DFT results

Ga<sub>2</sub>Sc<sub>2</sub>BN<sub>5</sub> (No. 44) / DFT (PBEsol) / cell volume per atom: 11.2 Å^3/atom
ordered Mg<sub>0.4</sub>Hg<sub>0.2</sub>Zn<sub>0.4</sub>O (No. 160), under an applied pressure of 3 GPa / HSE06 hybrid DFT / theoretical E<sub>gap</sub>: 1.27 eV
TaAu (No. 67), under an applied pressure of 5 GPa / r2SCAN meta-GGA / DOS near E<sub>F</sub> (about ±0.2 eV): 0.644 states/eV per atom / mean carrier speed at the Fermi energy: 5.187 10⁵ m/s
GaAl<sub>2</sub>P<sub>2</sub>Sb (No. 119), under an applied pressure of 1 GPa / PBEsol+D3 / theoretical direct band gap: 1.019 eV
MgTi2C (R3m) / r2SCAN-L / DOS near E<sub>F</sub> (about ±0.2 eV): 0.696 states/eV per atom / mean carrier speed at the Fermi energy: 2.820 10⁵ m/s
B6C (R-3m) / vdW-DF-C09 / cell volume per atom: 7.8 Å^3/atom; vs experiment: B6C (Cmcm): volume = 8.21 Å³/atom (diffraction)
Zr<sub>3</sub>NiO (No. 63), (001) in-plane biaxial strain of +1% / HISS / DOS near E<sub>F</sub> (about ±0.2 eV): 0.442 states/eV per atom / elastic strain energy: 3.326 meV atom⁻¹ / average in-plane normal stress (+ tensile, − compressive): 3.385 GPa
SrRu<sub>2</sub>O<sub>6</sub> (No. 162), -4.5% biaxial strain parallel to (0001), zero out-of-plane strain / r2SCAN meta-GGA / elastic strain energy: 65.11 meV atom⁻¹ / average in-plane normal stress (+ tensile, − compressive): -18.23 GPa